DFT results

Task: estimate the DFT-LDA result for 2H-ZnSe (-0.75% biaxial strain parallel to (0001)).
Answer: calculated minimum vertical band gap 1.132 eV
Experiment gives ZnSe (P63mc) a band gap of 2.87 eV (at 15 K, by transmission spectroscopy, on a single crystal).

Task: estimate the GGA-PBEsol result for rhombohedral bismuth aluminum selenide (BiAlSe₃) in R3c.
Answer: calculated minimum vertical band gap 1.173 eV

Task: estimate the GW (G0W0@PBE) result for tetragonal aluminum tantalum oxide (AlTaO₄) in P-4m2.
Answer: calculated minimum vertical band gap 4.417 eV

Q: What does HSE06@PBE give for cubic barium aluminum tantalum oxide (Ba₂AlTaO₆) in Fm-3m?
A: The calculated minimum vertical band gap is 5.457 eV.

Q: What does HSE03 give for tetragonal Cd₄GeSiO₈ in I-4?
A: The calculated minimum vertical band gap is 2.756 eV.

Task: estimate the GW (G0W0@PBE) result for Sn2GeSiO8 in Cmmm.
Answer: calculated minimum vertical band gap 3.208 eV

Task: estimate the DFT-LDA result for In2AlP3 in I-4m2.
Answer: calculated minimum vertical band gap 1.374 eV

Q: What does PW91 give for cubic PbZrO3 in Pm-3m?
A: The calculated minimum vertical band gap is 2.415 eV.